First-principles data

AlV3O9 [C2/c] / r2SCAN+U / bulk modulus 49 GPa
chernovite-(Y) (YAsO4) / G₀W₀@r2SCAN / theoretical band gap by G0W0 7.19 eV
Mg2In2S5 [P-3m1, #164] / HSE06 / theoretical band gap 2.16 eV
Lu2O2S [P-3m1, #164] / G0W0 with the Bethe-Salpeter equation (from r2SCAN) / theoretical optical gap by G0W0 and the Bethe-Salpeter equation 4.54 eV / energy of the lowest direct exciton by G0W0 and the Bethe-Salpeter equation 4.58 eV / theoretical binding energy of the exciton that the optical gap counts 0.23 eV [measured: band gap 4.48 eV (powder, diffuse reflectance)]
Zr6As2O [C2/m, #12], He interstitial (He_i) / r2SCAN / binding energy of one added He atom -2.68 eV / volume that one added He atom takes up 5.5 Å³ / change of the cell's net moment with one He atom added 0.00 μB
ZrFeP [Pnma], (112) surface / r2SCAN+rVV10 / work function 3.99 eV
HgCrTeO6 [C2/c, #15], double counting: following, kelvin: 600 / r2SCAN+DMFT at 600 K, paramagnetic / paramagnet's largest lasting local moment along one axis by DMFT 1.97 μB / largest instantaneous local moment along one axis by DMFT 2.31 μB
RbZn4P3 [P4/mmm, #123] / r2SCAN (remark: another defect is cheaper) / energy of the cheapest swap of two unlike atoms 3.37 eV
RuIr7 [Fm-3m, #225] / r2SCAN / formation energy -0.03 eV/atom
BaPdF4 [I4/mcm, #140] / HSE06 / theoretical least direct gap 3.83 eV / density 5.05 g/cm³ / energy above competing phases -25 meV/atom [measured: density 5.16 g/cm³ (KBrF4 type, X-ray)]
wolframite-type ScTaO4, Mg-on-Sc substitution (Mg_Sc) / the study of a defect (r2SCAN, against HSE06's band edges, with one trapped carrier's self-interaction removed) / defect's formation energy in mid-gap, under the growth that favours it -0.27 eV
Sr3Ga3SbSi2O14 [P321, #150] / HSE06 / theoretical least direct gap 5.62 eV / theoretical band gap with spin-orbit coupling 5.51 eV
LaCo2 [P6/mmm, #191], (10-11) slab / r2SCAN (remark: on (10−11), next to Co and La) / energy of H2's fragments side by side in r2SCAN -1.35 eV
rock-salt InSe [Fm-3m, #225] / r2SCAN / bulk modulus 58 GPa [measured: bulk modulus 51.2 GPa (rock-salt, high-pressure phase, equation of state extrapolated to zero pressure, powder XRD)]
Ba2TiSnO6 [Fm-3m] / HSE06 / formation energy -2.74 eV/atom
ScZrN2 [P4/mmm, #123] / r2SCAN / density 5.83 g/cm³ / energy above competing phases -7 meV/atom / cohesive energy 6.93 eV/atom / states at Fermi level 0.21 per eV per atom
In2AsTe [P4/mmm, #123], (0 0 1) slab / r2SCAN (remark: perhaps lowered by a distortion) / surface energy 0.21 J/m2
ordered GaSb0.25P0.75 [I-42m, #121], (1 0 3) slab / r2SCAN+rVV10 / surface energy 1.00 J/m2
NaSCN [Pnma, #62] / HSE06 / magnetic moment 0.00 μB/atom
TaBe3 [R-3m, #166] / r2SCAN / magnetic moment 0.00 μB/atom
AuIrTe4 [P2/m], (100) surface / r2SCAN / surface energy 0.31 J/m2
ordered GeTe0.2Se0.8 [R3m, #160] / HSE06 / theoretical band gap 0.57 eV
BaGaGe [P63/mmc, #194] / r2SCAN / shear modulus 37 GPa / Young's modulus 87 GPa
Fe2Ni5 [C2/c, #15] / r2SCAN / density 8.79 g/cm³ / energy above competing phases 74 meV/atom / cohesive energy 4.71 eV/atom / states at Fermi level 0.88 per eV per atom
GaZr4N3 [P63/mmc, #194], Rh as a dilute alloying solute / r2SCAN / heat of solution of Rh -0.03 eV / heat of solution of Rh at saturation 1.22 eV / change of volume by one atom of Rh -1.0 Å³
ordered In0.5Al0.5N [Pmc21, #26], Cd-on-Al substitution (Cd_Al) / the study of a defect (r2SCAN, against HSE06's band edges) / defect's formation energy in mid-gap, under the growth that favours it 2.51 eV
Sr24Hf5WO36 [P-3] / r2SCAN0 / formation energy -3.14 eV/atom
Cd15NiSi16N32 [P1, #1] / r2SCAN (remark: the magnetic order is undecided) / magnetic moment 0.03 μB/atom
Ta3Ni7 [P-1], (21-3) surface, no spin / r2SCAN / surface energy 2.67 J/m2
TiSnO4 [P-421m], no spin / HSE06 / theoretical least direct gap 3.68 eV / density 5.72 g/cm³
Ca2ScO3 [Immm, #71], (1 1 2) slab / r2SCAN+rVV10 / surface energy 1.05 J/m2
double perovskite Ca2FeOsO6 / r2SCAN / shear modulus 82 GPa / Young's modulus 214 GPa